Simulation summary

PtMn (space group P4/mmm) by DFT-PBEsol -> lattice constant a 2.742 Å, lattice constant c 3.698 Å, density 14.94 g/cm³, mean distance to the nearest neighbour 2.679 Å, shortest distance from Mn to its first shell of neighbours 2.679 Å, longest distance from Mn to its first shell of neighbours 2.742 Å; vs experimental value: a = 2.726, c = 3.712 Å (diffraction)
MnFe8Pt3 (space group P2/m) by PET-OMat-S (machine-learned potential) (remark: not the ground state) -> volume 13.0 Å³ per atom
Cd<sub>3</sub>Be<sub>2</sub>STe<sub>4</sub> (space group Cm) by DFT-PBEsol (remark: doubtful) -> hole mass (harmonic mean over directions) 0.272 m_e
C<sub>7</sub>H<sub>6</sub>IN<sub>3</sub>O<sub>4</sub>S<sub>2</sub> (space group P1) by rVV10 (remark: doubtful) -> hole mass (harmonic mean over directions) 3.977 m_e
Ca<sub>2</sub>SbH (space group P4/nmm) by DFT (r2SCAN) -> calculated band gap 0.78 eV
BaFePtP2 (space group F222), -1.5% uniaxial strain along [110] by PBEsol+DMFT -> calculated band gap 0.00 eV
BiAlCo2Ta2 (space group I-42d) by SevenNet-0 (machine-learned potential) -> elastic constant C44 28.59 GPa, Poisson's ratio (Hill average) 0.383, longitudinal speed of sound in a polycrystal 4.139 km/s, transverse speed of sound in a polycrystal 1.801 km/s, elastic Debye temperature 234.0 K
Ag<sub>2</sub>CdSiS<sub>2</sub>Se<sub>2</sub> (space group C2), uniaxial [010] strain of +1.6% by hybrid DFT (HSE06) -> lattice constant a 13.04 Å, lattice constant b 5.782 Å, lattice constant c 5.653 Å, density 4.973 g/cm³, mean distance to the nearest neighbour 2.335 Å, shortest distance from Cd to its first shell of neighbours 2.600 Å
Ti2RuNi2Si5 (space group I4mm), I4mm order with 56% unlike pairs by HSEsol -> density of states within about 0.4 eV of the Fermi level 0.342 states/eV per atom
WMo2S6, sheet, +4.5% biaxial strain in its plane by hybrid DFT (HSE06) -> ionization energy 6.08 eV
Hf<sub>2</sub>ZrCrN<sub>4</sub> (space group Pmmm) by DFT (r2SCAN) -> volume 11.2 Å³ per atom
V<sub>2</sub>Cr<sub>4</sub>C<sub>3</sub>N<sub>3</sub> (space group P3m1) by r²SCAN+rVV10 -> density of states within about 0.4 eV of the Fermi level 0.369 states/eV per atom
LuPdAl (space group Pnma), uniaxial [001] strain of -3% by hybrid DFT (HSE06) -> calculated band gap 0.00 eV
Ag<sub>2</sub>HgGeSe<sub>3</sub>Te (space group Cm) by DFT (r2SCAN) -> formation energy -0.21 eV per atom
VFeCoGa (space group F-43m), uniaxial [001] strain of -0.8% by DFT (r2SCAN) (remark: doubtful) -> calculated band gap 0.00 eV
Li<sub>5</sub>MnPt<sub>6</sub> (space group Immm), ↑↓↑↓ spin stacking of (001) planes by hybrid DFT (HSE06) -> calculated band gap 0.00 eV
SnSi2O6 (space group C222), -1.2% biaxial strain in the (001) plane by DFT-PBEsol -> volume 16.1 Å³ per atom
Au2MnGeSe4 (space group I-42m) by PBEsol+DMFT -> largest lasting moment of a d shell in the paramagnet 4.797 μB, largest instantaneous moment of a d shell 4.819 μB
Ti2SnSiO8 (space group Imm2) by DFT (r2SCAN) -> volume 10.2 Å³ per atom
Fe<sub>5</sub>Ni<sub>6</sub>Si (space group C2/m) by DFT-PBEsol -> density of states within about 0.4 eV of the Fermi level 0.841 states/eV per atom, spin polarisation near the Fermi level -29.41 %, largest spin moment on one atom 2.440 μB
PdNiCuSn (space group Pmmm), +2.4% shear strain between [001] and [010] by DFT (r2SCAN) (remark: without LO-TO splitting) -> highest zone-center phonon 226 cm⁻¹
In<sub>2</sub>CaGe (space group Fm-3m) by PET-OMAD-S (machine-learned potential) -> volume 24.7 Å³ per atom
InAl<sub>4</sub>Sb<sub>4</sub>As (space group I-4) by v2-sregTM -> hole mass (harmonic mean over directions) 0.201 m_e
Ag<sub>15</sub>P<sub>4</sub>S<sub>16</sub>Cl<sub>3</sub> (space group I-43d), -1.5% isotropic strain within the (110) plane by r²SCAN+D3(BJ) (remark: doubtful: the cells may differ in a second way, such as a distortion that only some of them made, so their differences needn't come from the stated change) -> calculated smallest direct gap 1.768 eV
Cs<sub>2</sub>AuBi (space group Cmcm) by DFT (r2SCAN) -> volume 44.7 Å³ per atom
TaV<sub>2</sub>N<sub>3</sub> (space group R32) by PBEsol+DMFT -> largest lasting moment of a d shell in the paramagnet 0.000 μB, largest instantaneous moment of a d shell 1.666 μB, mass enhancement of the quasiparticles 1.201
YZrTiNi<sub>9</sub> (space group R3m) by DFT (r2SCAN) -> density of states within about 0.4 eV of the Fermi level 1.026 states/eV per atom
Ag<sub>5</sub>PdAl<sub>9</sub> (space group R3), +1.2% isotropic strain within the (10-10) plane by PET-OMat-S (machine-learned potential) -> volume 18.0 Å³ per atom
ZrMnPt2 (space group Pmmm), -1% biaxial strain in the (001) plane by DFT-PBEsol (remark: not the ground state) -> magnetic moment 0.00 μB per atom
Al<sub>5</sub>PAs<sub>4</sub> (space group Imm2) by optB88-vdW -> volume 23.0 Å³ per atom
La<sub>5</sub>TiSe<sub>4</sub> (space group I4/m) by rMS-RPBEl -> density of states within about 0.2 eV of the Fermi level 0.722 states/eV per atom, spin polarisation near the Fermi level 1.68 %, largest spin moment on one atom 1.841 μB
1T-MoSe<sub>2</sub>, in the unit cell of NbSe<sub>2</sub> by vdW-DF-C09 -> density of states within about 0.2 eV of the Fermi level 0.562 states/eV per atom, mean Fermi velocity 3.027 10⁵ m/s